Calculated properties

V₂AlC MAX phase
functional: DFT-r2SCAN
lattice constant c: 13.113 Å
experiment: a = 2.91, c = 13.1 Å (MAX phase, single crystal)

YB4 in P4/mbm
functional: DFT-PBEsol
lattice constant c: 3.991 Å
experiment: a = 7.09, c = 4.01 Å (tetragonal D1e)

wurtzite AlN in P63mc
functional: DFT-HSE06
lattice constant c: 4.964 Å
experiment: a = 3.11, c = 4.975 Å (hcp)

SrZrO3 in Pnma
functional: DFT-HSE06
lattice constant c: 5.780 Å
experiment: a = 5.804, b = 8.213, c = 5.808 Å (powder X-ray diffraction, on the paper's own axes)

benitoite (BaTiSi₃O₉)
functional: DFT-r2SCAN
lattice constant c: 9.795 Å
experiment: a = 6.64, c = 9.76 Å (benitoite)

B27-TiB
functional: DFT-PBE
lattice constant c: 4.568 Å
experiment: a = 6.12, b = 3.06, c = 4.56 Å (diffraction, on the paper's own axes)

hexagonal FeGe
functional: DFT-r2SCAN
lattice constant c: 4.084 Å
experiment: a = 4.995, c = 4.053 Å (hexagonal B35 (CoSn-type) kagome, undistorted 1x1x1, single crystal, 300 K, single-crystal X-ray diffraction)

Rh₂FeSn in I4/mmm
functional: DFT-PBEsol
lattice constant c: 7.017 Å
experiment: a = 4.15, c = 6.912 Å (tetragonally distorted Heusler, 293 K)

OsAl₂ in I4/mmm
functional: DFT-PBE
lattice constant c: 8.342 Å
experiment: a = 3.162, c = 8.302 Å

NiCO3 in R-3c
functional: DFT-r2SCAN
lattice constant c: 14.645 Å
experiment: a = 4.602, c = 14.729 Å (calcite structure, powder, 300 K, energy-dispersive XRD)

palmierite-type Ba₃V₂O₈
functional: DFT-PBE
lattice constant c: 21.412 Å
experiment: a = 5.785, c = 21.317 Å (powder X-ray diffraction)

wolframite-type FeWO₄
functional: DFT-PBE
lattice constant c: 4.975 Å
experiment: a = 4.725, b = 5.696, c = 4.95 Å (neutron powder diffraction, on the paper's own axes)

2H-SnS₂
functional: DFT-PBEsol
lattice constant c: 6.072 Å
experiment: a = 3.65, c = 5.9 Å (1T layered)

Nb₅Si₃ in I4/mcm
functional: DFT-r2SCAN
lattice constant c: 11.881 Å
experiment: a = 10.08, c = 5.077 Å (β (T1))